First-principles data

Within PBE+D3, ordered Ga0.5In0.5Sb in F-43m is found to have a volume of 33.0 Å³ per atom.
MnFeCo6 in P4/mmm (biaxially strained by +1.6% in the (110) plane, cell otherwise fixed) was studied in DFT-PBE (remark: doubtful), where its net moment equals 0.95 μB per atom.
GeSnS3Se in P3m1 (-1.5% biaxial strain in the (0001) plane) was studied in DFT-HSE06, where its calculated band gap equals 0.40 eV.
IrCu3 in Pmm2 was studied in DFT-PBE, where its density of states within about 0.2 eV of the Fermi level equals 0.700 states/eV per atom and its mean Fermi velocity equals 3.810 10⁵ m/s.
Mn2NiAuSb2 in R3m was studied in DFT-PBE, where its lattice constant a equals 4.353 Å, its lattice constant c equals 21.65 Å, its density equals 8.537 g/cm³ and its mean distance to the nearest neighbour equals 2.592 Å.
Within HSE06@PBE, InAl2PAs2 in Imm2 (-1.2% biaxial strain in the (010) plane) is found to have a calculated smallest direct gap of 2.080 eV.
Within DFT-PBE, WTi3Se5Te3 in P3m1 (remark: doubtful: it includes the strain energy of another functional's geometry) is found to have an energy of formation of -0.71 eV per atom.
Within MACE-MPA-0 (machine-learned potential), AlB2-type scandium diboride is found to have an energy of formation of -0.86 eV per atom. As measured, it has a formation enthalpy of -307 kJ/mol, or -1.06 eV/atom (298 K, solute-solvent drop calorimetry).
Within DFT-PBE, beta-MnO2 in P42/mnm (at 5 GPa) is found to have a lattice constant a of 4.430 Å, a lattice constant c of 2.881 Å, a density of 5.107 g/cm³, a mean distance to the nearest neighbour of 1.889 Å and a mean distance from the Mn site to its 6 nearest neighbours of 1.896 Å. Experiment gives MnO2 (pyrolusite (β, rutile type), P42/mnm) at ambient pressure a = 4.39, c = 2.87 Å. Experiment gives MnO2 (pyrolusite, P42/mnm) at ambient pressure a density of 5.026 g/cm³ (given as specific gravity).
manganous bromide in C2/m (external pressure of 1.5 GPa) was studied in DFT-HSE06, where its calculated band gap equals 4.22 eV. When MnBr2 (P-3m1) is measured, the band gap is 5.1 eV (film, 2 layers, 1.7 K, scanning tunnelling spectroscopy).
Within DFT (LDA), ordered Ga1.5Al0.5O3 in R3 (under biaxial strain of +2% in the (0001) plane) is found to have a volume of 9.6 Å³ per atom.
Within rev-vdW-DF2, delta3-molybdenum mononitride (under biaxial strain of +1% in the (0001) plane) is found to have a calculated band gap of 0.00 eV. Experiment gives unstrained MoN (P63mc) a band gap of 0 eV (a metal, no gap).
An isolated sheet of Sc2SeTe2 was studied in DFT-PBEsol, where its energy of formation equals -1.43 eV per atom.
Na3Cl2Br in I4/mmm (+3% biaxial strain in the (110) plane, other dimensions held) was studied in PW91, where its lowest optical phonon at the zone centre (negative if imaginary) equals 54.46 cm⁻¹.
Within MACE-MPA-0+D3(BJ) (machine-learned potential), tetragonal CsAuCl3 perovskite (under uniaxial strain of +2.4% in the [001] direction) is found to have an energy relative to the unstrained cell of 2.041 meV/atom and a uniaxial stress, positive in tension of 0.855 GPa.
Co3NiSi4 in R3 (under biaxial strain of +2% in the (11-20) plane) was studied in DFT-PBEsol, where its density of states within about 0.2 eV of the Fermi level equals 0.406 states/eV per atom and its mean in-plane stress, positive in tension equals 7.874 GPa.
indium monoarsenide in Pmmn was studied in HSE03, where its calculated band gap equals 0.00 eV. Experimentally, InAs (F-43m) has a band gap of 0.35 eV (bulk).
AuTeI in P2_1/c was studied in PBE0@PBE, where its calculated band gap equals 1.88 eV. In experiments on it, the optical gap is 0.9 eV (approximate value, spectral reflectance).
Within r²SCAN0, InAlAsSb in Pmm2 (remark: doubtful: it includes the strain energy of another functional's geometry) is found to have an energy relative to the Pm order of -6.385 meV/atom.
Within DFT-PBEsol, Sr2ScTaO6 in R-3 is found to have a lowest optical phonon at the zone centre (negative if imaginary) of -35.76 cm⁻¹, a mean electronic relative permittivity of 4.750, a long-wavelength refractive index (mean over directions) of 2.179 and a birefringence (extraordinary less ordinary index) of -0.022.
InGaAlN3 in P3m1 was studied in DFT-PBE, where its mean electron mass equals 0.14 electron masses.
Within DFT-PBE, MgCd2Se3 in P6_3mc is found to have an energy of formation of -0.83 eV per atom.
Within DFT-PBEsol, PtPdTe2S2 in P2/m is found to have a volume of 21.1 Å³ per atom.
Within DFT-PBEsol, Al2BP3 in P3m1 (at the lattice parameters of Ga2BP3) is found to have a mean electron mass of 0.34 electron masses.
Within DFT-PBEsol, wurtzite gallium(III) antimonide in P6_3mc (remark: without LO-TO splitting) is found to have a top optical phonon of 224 cm⁻¹. Experiment gives GaSb (F-43m) a highest zone-centre phonon of 226 cm⁻¹ (by Raman scattering, on a bulk sample).
CoNi2Si6 in Immm (under uniaxial strain of +2% in the [010] direction) was studied in PET-MAD-S 1.6 (machine-learned potential), where its energy relative to the unstrained cell equals 2.713 meV/atom and its uniaxial stress, positive in tension equals 3.342 GPa.
ordered Cd0.5Zn0.5Te in P-4m2 (under uniaxial strain of -1.6% in the [001] direction) was studied in PBEsol+D3(BJ), where its hole mass (harmonic mean over directions) equals 0.195 m_e, its energy relative to the unstrained cell equals 0.650 meV/atom and its uniaxial stress, positive in tension equals -0.458 GPa.
ordered RuGe0.5Si0.5 in P2_1 (under uniaxial strain of -2.25% in the [010] direction) was studied in DFT-PBE, where its lattice constant a equals 4.850 Å, its lattice constant b equals 4.708 Å, its lattice constant c equals 4.864 Å, its density equals 9.057 g/cm³, its mean distance to the nearest neighbour equals 2.421 Å and its shortest distance from Ge to its first shell of neighbours equals 2.448 Å.
Within DFT-PBEsol, SnSi6Ge7 in C2 (under biaxial strain of +1% in the (100) plane) is found to have a lattice constant a of 12.47 Å, a lattice constant b of 5.673 Å, a lattice constant c of 8.967 Å, a density of 4.211 g/cm³, a mean distance to the nearest neighbour of 2.422 Å and a shortest distance from Si to its first shell of neighbours of 2.402 Å.
Within DFT-PBE, an isolated sheet of HfZrVSe6 is found to have a net moment of 0.12 μB per atom.
ordered Cd0.5Hg0.5S in R3m was studied in DFT-PBEsol (remark: without LO-TO splitting), where its top optical phonon equals 292 cm⁻¹.
hafnium silicon selenide in P4/nmm (under biaxial strain of -2% in the (001) plane) was studied in DFT-PBEsol, where its calculated band gap equals 0.00 eV.